zinc-blende indium monoantimonide, +2.4% uniaxial strain along [110]
functional: SCAN
atomic volume: 35.1 Å^3/atom
experiment: unstrained InSb (F-43m): volume 33.98 Å³/atom (diffraction)

ZnTe (F-43m), +2.25% biaxial strain in the (111) plane, other dimensions held
functional: DFT (PBEsol)
E(ε) − E(0): 9.662 meV/atom
⟨σ_∥⟩ (tension positive): 2.463 GPa

B2 IrSc
functional: PET-OMAD-S (machine-learned potential)
atomic volume: 16.2 Å^3/atom
experiment: volume 16.48 Å³/atom (diffraction)

AsLaO₃ (R3m, No. 160)
functional: r2SCAN meta-GGA
formation energy per atom: -2.59 eV atom⁻¹

MgCdO2 (R-3m), +2% biaxial strain in the (0001) plane, other dimensions held
functional: DFT-LDA
E(ε) − E(0): 9.928 meV/atom
⟨σ_∥⟩ (tension positive): 7.041 GPa

As₃BiIn₄ (P4̄3m, No. 215)
functional: HSE06 hybrid DFT
remark: doubtful: it includes the strain energy of another functional's geometry
formation energy per atom: -0.26 eV atom⁻¹

BrClMgO₂Sr₂ (I4mm, No. 107)
functional: MACE-MPA-0 (machine-learned potential)
atomic volume: 20.4 Å^3/atom

CdK₄P₂ (R3̄m, No. 166)
functional: DFT (PBEsol)
crystal density: 2.234 g/cc
mean nearest-neighbour distance: 2.893 Å
a: 5.630 Å
lattice constant c: 26.87 Å
average distance from P to the nearest atom: 2.390 Å
experiment: a = 5.681 Å (single crystal, single-crystal X-ray diffraction)

Be2CdZn3Te6 (P3m1)
functional: r²SCAN+D3(BJ)-ATM
computed VBM–CBM gap: 1.83 eV

FeCo2PdN (P4/mmm)
functional: HSE06 hybrid DFT
atomic volume: 11.5 Å^3/atom

Bi₂O₆SnSr (R3, No. 146), at 4 GPa
functional: r²SCAN+D3(BJ)
atomic volume: 14.7 Å^3/atom

Ge₂TaZn (P4/mmm, No. 123)
functional: rev-vdW-DF2
density of electronic states g(E) within roughly 0.2 eV on either side of the Fermi level: 0.453 states/eV per atom
average Fermi velocity: 7.468 10⁵ m/s

CuPd₂Sn₂ (P3̄m1, No. 164)
functional: HSE06 hybrid DFT
formation energy per atom: -0.49 eV atom⁻¹

AgTeTl (P4/nmm, No. 129)
functional: r2SCAN meta-GGA
electron band mass: 0.18 m₀

Y4RuCu3 (P4/mmm)
functional: WC
density of electronic states g(E) within roughly 0.2 eV on either side of the Fermi level: 0.674 states/eV per atom

AuCoSn₂ (P3̄m1, No. 164)
functional: rMS-RPBEl
density of electronic states g(E) within roughly 0.2 eV on either side of the Fermi level: 0.526 states/eV per atom
average Fermi velocity: 6.601 10⁵ m/s

IrNi (Pmmn, No. 59)
functional: HSE06 hybrid DFT
remark: without LO-TO splitting
ω_max(Γ): 257 cm⁻¹

CN₂Ti₃ (Immm, No. 71)
functional: r2SCAN meta-GGA
electrical resistivity at 300 K: 15.5 μΩ cm

HfMgZn₄ (P6/mmm, No. 191)
functional: r2SCAN meta-GGA
computed VBM–CBM gap: 0.00 eV

In₂N (P6₃mc, No. 186), on the lattice of Sc2N
functional: DFT (PBEsol)
remark: without LO-TO splitting
ω_max(Γ): 332 cm⁻¹

InN₄Sc₂Y (Cmmm, No. 65), +1% biaxial strain in the (001) plane
functional: PBEsol on HSE06 bands with spin–orbit coupling
remark: doubtful
electron mobility averaged over all directions at 300 K: 207.1 cm2/V·s
average electron mobility in the strained plane at 300 K: 169.4 cm2/V·s
electron mobility μ_e normal to the strain plane at 300 K: 282.7 cm2/V·s

BrCs₂I₃Pb (Immm, No. 71), -0.8% biaxial strain in the (001) plane
functional: HSE06 hybrid DFT
computed lowest direct band-gap energy E_dir: 2.420 eV

Zr3Sn2S5Se5 (P3m1)
functional: DFT-LDA
computed lowest direct band-gap energy E_dir: 0.902 eV

NbSi5C6 (P3m1)
functional: PET-MAD-S 1.6 (machine-learned potential)
remark: without LO-TO splitting
ω_max(Γ): 881 cm⁻¹